Computed values

* AlSnTi<sub>6</sub>(0001) surface (space group P-6m2, No. 187): the study of adsorption in HSE06 (starting from r²SCAN's structures) (remark: on one of two sides that nearly tie) DFT-HSE06 adsorption energy of atomic hydrogen -1.57 eV
* In<sub>5</sub>Pd<sub>7</sub>(001) surface (space group C2/m, No. 12): r²SCAN γ<sub>surf</sub> 1.0 J m⁻²
* MgN<sub>5</sub>Ti<sub>4</sub>(010) surface (space group Immm, No. 71): r²SCAN (remark: on (010), C next to Ti, H to N) DFT-r2SCAN energy of side-by-side CH<sub>4</sub> dissociation products 0.90 eV
* AlAu<sub>12</sub>Bi<sub>16</sub>La<sub>11</sub> (space group P1, No. 1): HSEsol mass density 11.25 g/cm³, energy above the convex hull of competing phases 44 meV atom⁻¹
* Ga<sub>2</sub>InN<sub>3</sub> (space group Cmc2<sub>1</sub>, No. 36): HSE calculated electronic band gap 2.2 eV
* NbSe<sub>4</sub> (space group P4/mcc, No. 124), face: (1 0 0): r²SCAN+rVV10 minimum surface energy among terminations of the (100) plane 0.23 J m⁻²
* BaCN2 (space group I4/mcm): r²SCAN formation energy -0.9 eV per atom [measured: BaCN2 (phase not stated): formation enthalpy = -63.8 kcal/mol (298 K)]
* BCuHg<sub>2</sub>S<sub>4</sub>(120) surface (space group Pmn2<sub>1</sub>, No. 31): r²SCAN γ<sub>surf</sub> 0.2 J m⁻²
* MoSeS (space group Pnma): r²SCAN+D4 exfoliation energy (E<sub>exf</sub>) 19.4 meV/Å^2, exfoliation energy without dispersion correction 3.67 meV/Å^2
* Y2TiN3 (space group Immm): r²SCAN mass density 5.81 g/cm³, energy above the convex hull of competing phases 156 meV atom⁻¹, E<sub>coh</sub> 6.35 eV per atom, DOS at the Fermi level 0.26 per eV per atom
* Na<sub>5</sub>H<sub>13</sub>C<sub>4</sub>P<sub>2</sub>O<sub>16</sub> (space group C2/c, No. 15): r²SCAN mass density 2.06 g/cm³, energy above the convex hull of competing phases 74 meV atom⁻¹, E<sub>coh</sub> 4.39 eV per atom
* CuPb<sub>11</sub>Sn<sub>4</sub>Te<sub>16</sub> (space group P1, No. 1): HSEsol average volume per atom 33 Å³ per atom
* Sc<sub>3</sub>Se<sub>4</sub> (space group C2/m, No. 12): r²SCAN+rVV10 mass density 4.74 g/cm³, energy above the convex hull of competing phases -11 meV atom⁻¹, E<sub>coh</sub> 5.33 eV per atom, DOS at the Fermi level 0.33 per eV per atom
* K3Au5In (space group Imma), (141) surface: r²SCAN γ<sub>surf</sub> 0.5 J m⁻²
* AgCd (space group Pm-3m, No. 221): r²SCAN formation energy -0.1 eV per atom [measured: formation enthalpy = -18 kJ/mol]
* IrZn<sub>4</sub> (space group I4/m, No. 87), H interstitial (H<sub>i</sub>): r²SCAN (remark: in a cell of 15 atoms) E<sub>b</sub> of one added H atom -0.46 eV, V(host + one H atom) − V(host) 4.6 Å³